beta-O [R-3m] (+2% biaxial strain in the (0001) plane, other dimensions held) was studied in LDA, where its largest spin moment on one atom equals 0.568 μB, its energy relative to the unstrained cell equals 0.842 meV/atom and its mean in-plane stress, positive in tension equals 0.428 GPa. Within PBEsol+SOC, NpNi2Si2 [I4/mmm] (+2.25% (110) biaxial strain) is found to have a largest spin moment on one atom of 3.053 μB and a largest orbital moment on one atom, in size of 3.238 μB. Within GGA-PBEsol, MnPb4S2Te3 [I4mm] is found to have a largest spin moment on one atom of 4.285 μB. Within r²SCAN0, Tl2MnF4 [I4/mmm] is found to have a largest spin moment on one atom of 4.661 μB. Ni2SiO4 [Fd-3m] was studied in DD-RSH-CAM, where its largest spin moment on one atom equals 1.806 μB. Experiment gives Ni2SiO4 (Pnma) an ordered moment of 2.03 μB (for Ni, 2 K, neutron powder diffraction). Within HSE06, FeCSi [C2/m] (magnetic ordering: ferromagnetic) is found to have a largest spin moment on one atom of 1.110 μB. Within Hartree-Fock, RbKMnF6 [F-43m] (spins parallel) is found to have a largest spin moment on one atom of 3.189 μB. LaCo3PtC [P6/mmm] was studied in GGA-PBE, where its largest spin moment on one atom equals 0.290 μB. Within GGA-PBEsol, Fe4Co4PtNi [Amm2] (pressure: 15 GPa) is found to have a largest spin moment on one atom of 2.441 μB. Tl2RuCl2Br4 [C2/m] was studied in HSE06, where its largest spin moment on one atom equals 1.624 μB. Within PBEsol0, CdMoF6 [R-3] is found to have a largest spin moment on one atom of 1.289 μB. Within N12, an isolated sheet of NpSO5 is found to have a largest spin moment on one atom of 1.111 μB. Within LDA+SOC, Ni2GeO4 [Fd-3m] is found to have a largest spin moment on one atom of 1.509 μB and a largest orbital moment on one atom, in size of 0.173 μB. In the lab, it shows an ordered moment of 2.2 μB (spinel, for Ni, neutron diffraction). Within B1WC, ReTe2Cl12 [P-1] (uniaxially strained by +2.4% along [001], zero transverse strain) is found to have a largest spin moment on one atom of 2.409 μB. Li2MnCl4 [I-4] (parallel spin configuration) was studied in PBEsol+SOC, where its largest spin moment on one atom equals 4.335 μB and its largest orbital moment on one atom, in size equals 0.004 μB. Cs2RuF6 [Fm-3m] was studied in r²SCAN, where its largest spin moment on one atom equals 1.557 μB. Li2InNiF8 [Cmmm] was studied in HSE12, where its largest spin moment on one atom equals 0.922 μB. Cs3TbF6 [Fm-3m] was studied in LDA (VWN), where its largest spin moment on one atom equals 5.876 μB. Within r²SCAN, MgVO3 [Cmcm] (-2% biaxial strain in the (010) plane) is found to have a largest spin moment on one atom of 1.022 μB, a median energy of the optical transitions of 7.418 eV, an energy relative to the unstrained cell of 7.786 meV/atom and a mean in-plane stress, positive in tension of -4.396 GPa. InMnVF6 [P312] ([11-20] axis strained uniaxially by -3.6%) was studied in LDA, where its largest spin moment on one atom equals 4.394 μB. Li2LuMnSe4 [P2/m] was studied in HSE06, where its largest spin moment on one atom equals 4.263 μB. Rb2NiF5 [P4/mmm] (ferromagnetic (001) sheets with alternating magnetization) was studied in r²SCAN, where its largest spin moment on one atom equals 0.832 μB and its energy relative to the ferromagnetic start equals -115.9 meV per Ni atom. Within HLE17, NdPd2Sn2 [I4/mmm] ([100] axis strained uniaxially by -1%) is found to have a largest spin moment on one atom of 3.486 μB. Within mBEEF, V4Cd5O12 [C2/c] is found to have a largest spin moment on one atom of 1.894 μB.